Computed values

hybrid DFT (HSE06) predicts that WScLaO<sub>6</sub> [P312, #149] (same cell size and shape as LaAlWO<sub>6</sub>) has a calculated direct gap E<sub>g</sub>,dir of 5.079 eV.

DD-PBE0 predicts that RhSrBaH<sub>5</sub> [Imm2, #44] (-1.2% uniaxial strain parallel to [100]) has a calculated direct gap E<sub>g</sub>,dir of 1.161 eV.

GW (G0W0 from r2SCAN) gives NbLaCa<sub>2</sub>O<sub>6</sub> [C2/m, #12] a calculated direct gap E<sub>g</sub>,dir of 4.901 eV.

optB88-vdW predicts that tetragonal scheelite BiVO4 [I41/a] has a calculated direct gap E<sub>g</sub>,dir of 2.258 eV.

hybrid DFT (HSE06) gives Ag3P11 [Cm] a calculated direct gap E<sub>g</sub>,dir of 1.896 eV.

hybrid DFT (HSE06) predicts that fergusonite yttrium niobate has a calculated direct gap E<sub>g</sub>,dir of 5.450 eV. Experimentally, YNbO4 (C2/c) has a band gap of 4.4 eV (transmittance).

DFT (PBEsol) predicts that AlAgSiSe<sub>4</sub> [I-4, #82] has a calculated direct gap E<sub>g</sub>,dir of 2.062 eV.

revM06 gives TiZr<sub>3</sub>O<sub>8</sub> [I-42m, #121] (+1.6% biaxial strain parallel to (001)) a calculated direct gap E<sub>g</sub>,dir of 7.259 eV.

SCAN+rVV10 predicts that C<sub>20</sub>H<sub>28</sub>Br<sub>2</sub>O<sub>4</sub> [P2<sub>1</sub>/c, #14] (4 GPa) has a calculated direct gap E<sub>g</sub>,dir of 3.933 eV.

AK13 gives K3NaNb4O12 [Im-3m] a calculated direct gap E<sub>g</sub>,dir of 2.070 eV.

vdW-DF2 predicts that CaH2F4 [Fddd] has a calculated direct gap E<sub>g</sub>,dir of 7.292 eV.

DD-r2SCANH gives anti-K2NiF4-type Bi<sub>2</sub>Ca<sub>4</sub>O (applied [001]–[100] shear of +2.4%) a calculated direct gap E<sub>g</sub>,dir of 1.942 eV.

DFT (LDA) predicts that Cd<sub>6</sub>Mg<sub>2</sub>S<sub>7</sub>Se [P3m1, #156] has a calculated direct gap E<sub>g</sub>,dir of 0.776 eV.

HSE06@PBE gives orthorhombic LaInO3 [Pnma] a calculated direct gap E<sub>g</sub>,dir of 4.254 eV.

DFT (r2SCAN) predicts that TaSr<sub>2</sub>NO<sub>3</sub> [Immm, #71] (+3% biaxial strain parallel to (001)) has a calculated direct gap E<sub>g</sub>,dir of 1.091 eV.

PBE0-1/3 gives Mg2AgCl5 [Cmcm] a calculated direct gap E<sub>g</sub>,dir of 6.188 eV.

PBE0 gives PdBaS<sub>2</sub> [Cmcm, #63] (-3% biaxial strain parallel to (001)) a calculated direct gap E<sub>g</sub>,dir of 2.424 eV.

DD-RSH-CAM predicts that orthorhombic MgSiN2 [Pna21] (+1.6% uniaxial strain along [001], other dimensions held) has a calculated direct gap E<sub>g</sub>,dir of 6.657 eV. Experimentally, MgSiN2 (Pna21) has a smallest direct gap of 6.35 eV (film, optical transmittance).

GW (G0W0 from LDA) gives AgSr<sub>2</sub>LiO<sub>4</sub> [P4/mmm, #123] a calculated direct gap E<sub>g</sub>,dir of 2.478 eV.

HSEsol predicts that ZrSc<sub>2</sub>SrO<sub>6</sub> [P4/mmm, #123] has a calculated direct gap E<sub>g</sub>,dir of 2.695 eV.

DFT (LDA) gives digallium pentatelluride (Ga<sub>2</sub>Te<sub>5</sub>) [Cmc2<sub>1</sub>, #36] (+1.6% uniaxial strain parallel to [100]) a calculated direct gap E<sub>g</sub>,dir of 0.658 eV. In the lab, Ga2Te5 (I4/m) shows a smallest direct gap of 1.36 eV (film, optical absorption corrected for scattering).

hybrid DFT (HSE06) predicts that vacancy-ordered double perovskite potassium hexabromostannate [Fm-3m, #225] has a calculated direct gap E<sub>g</sub>,dir of 2.239 eV.

hybrid DFT (HSE06) predicts that CuAsSe [Pbcn, #60] has a calculated direct gap E<sub>g</sub>,dir of 0.631 eV.

DFT (r2SCAN) gives In3ScO6 [R-3] (+1.8% shear strain between [11-20] and [0001]) a calculated direct gap E<sub>g</sub>,dir of 2.684 eV.

HSE06+D3(BJ) predicts that C<sub>10</sub>H<sub>18</sub>Br<sub>2</sub>N<sub>4</sub>Se<sub>2</sub>Sn [P-1, #2] has a calculated direct gap E<sub>g</sub>,dir of 4.430 eV.

hybrid DFT (HSE06) gives Ca<sub>2</sub>K<sub>3</sub>F<sub>7</sub> [I4/mmm, #139] a calculated direct gap E<sub>g</sub>,dir of 8.132 eV and a median optical excitation energy of 17.61 eV.

hybrid DFT (HSE06) predicts that In<sub>2</sub>CaGeCl<sub>6</sub> [R3, #146] has a calculated direct gap E<sub>g</sub>,dir of 4.390 eV.

hybrid DFT (HSE06) predicts that ZnMgS<sub>2</sub> [P3m1, #156] has a calculated direct gap E<sub>g</sub>,dir of 3.639 eV and a hole eff. mass (directional harmonic avg.) of 0.534 m₀.

DD-RSH-CAM gives HfSSe [P63mc] (+1.5% uniaxial strain along [1-100]) a calculated direct gap E<sub>g</sub>,dir of 2.244 eV.

rev-vdW-DF2 predicts that BiAs<sub>5</sub>Se<sub>6</sub>Te<sub>3</sub> [P3m1, #156] has a calculated direct gap E<sub>g</sub>,dir of 0.274 eV.

DD-r2SCANH gives InCs<sub>2</sub>Br<sub>5</sub> [P4/mmm, #123] (same cell size and shape as Cs<sub>2</sub>InCl<sub>5</sub>) a calculated direct gap E<sub>g</sub>,dir of 4.399 eV.

HSEsol predicts that an isolated sheet of GaB<sub>3</sub>N<sub>2</sub>P<sub>2</sub> (ε<sub>yy</sub> = +2%, other strain components zero, y in-plane and ⊥ shortest lattice vector) has a calculated direct gap E<sub>g</sub>,dir of 3.087 eV.